Computed values

crystal; symmetry; system; theory; remark; result; experiment
N4NbTi3; P4/mmm, No. 123; [110] axis strained uniaxially by +2.4%; DFT (PBEsol); -; density of states within about 0.2 eV of the Fermi level 0.438 states/eV per atom; -
Rb4S4Sn; P-43m, No. 215; -; DFT (PBEsol); -; "Poisson's ratio (Hill average) 0.291; longitudinal speed of sound in a polycrystal 2.881 km/s; transverse speed of sound in a polycrystal 1.563 km/s; elastic Debye temperature 161.8 K"; -
W3MoO12; P4; -3% biaxial strain in the (100) plane; PET-OMat-S (machine-learned potential); without LO-TO splitting; highest zone-center phonon 1050 cm⁻¹; -
Ga2SeTe; P-6m2, No. 187; under 4 GPa pressure; PBE+D3(BJ); -; "lattice constant a 3.835 Å; lattice constant c 15.53 Å; density 5.810 g/cm³; mean distance to the nearest neighbour 2.473 Å; shortest distance from Ga to its first shell of neighbours 2.393 Å; longest distance from Ga to its first shell of neighbours 2.601 Å"; -
SiO2; I41/amd; -; HSE06 hybrid DFT; -; calculated band gap 8.20 eV; SiO2 (P3221): optical gap 8.5 eV (the onset of absorption, not the exciton's peak, at 80 K, by optical absorption, on a single crystal)
perovskite sodium metaantimonate; Pnma, No. 62; input geometry: Pna21, No. 33; BLYP; doubtful: it includes the strain energy of another functional's geometry; energy relative to the Pnma structure 0.01 meV/atom; -
O9Pb3TiZr2; Cmmm, No. 65; under 12 GPa pressure; r2SCAN meta-GGA; -; "lattice constant a 5.678 Å; lattice constant b 17.12 Å; lattice constant c 3.990 Å; density 8.531 g/cm³; mean distance to the nearest neighbour 2.088 Å; shortest distance from O to its first shell of neighbours 1.913 Å"; -
W4S5Se3; Cm; Cm order with 55% unlike pairs; GW (G0W0@PBE); -; calculated band gap 1.29 eV; -
MoS2Se2W; Cm, No. 8; strained +2.4% in shear between [010] and [001]; PBE+D3(BJ); -; static dielectric constant 13.6; -
HfZrO4; P-4m2; -0.8% uniaxial strain along [110]; PET-OMat-S+D3(BJ) (machine-learned potential); -; "energy relative to the unstrained cell 0.970 meV/atom; uniaxial stress, positive in tension -3.452 GPa"; -
HfSSe; P3m1, No. 156; [11-20] axis strained uniaxially by +1%; PBE+D3(BJ); -; "energy relative to the unstrained cell 0.685 meV/atom; uniaxial stress, positive in tension 1.213 GPa"; -
LiPbTiH6; F-43m; +2% biaxial strain in the (001) plane; DFT (PBE); -; "density of states within about 0.2 eV of the Fermi level 0.422 states/eV per atom; spin polarisation near the Fermi level 59.77 %; largest spin moment on one atom 0.249 μB; energy relative to the unstrained cell 1.983 meV/atom; mean in-plane stress, positive in tension 1.292 GPa"; -
GeO4Ti; F-43m, No. 216; -; BLYP; -; calculated smallest direct gap 4.303 eV; -
Ge5SSeTe3; Cm, No. 8; [010] axis strained uniaxially by +3%; PET-OMat-S (machine-learned potential); -; volume 26.3 Å³ per atom; -
CHfN2Zr2; P-3m1, No. 164; -; MACE-MPA-0 (machine-learned potential); -; "shear modulus (Hill average) 159.8 GPa; Young's modulus (Hill average) 397.9 GPa; elastic constant C11 473.3 GPa; elastic constant C12 158.3 GPa; elastic constant C13 161.4 GPa; elastic constant C33 431.9 GPa"; -
K2LaTe4Y; C2/m, No. 12; -; DFT (PBEsol); -; volume 36.0 Å³ per atom; -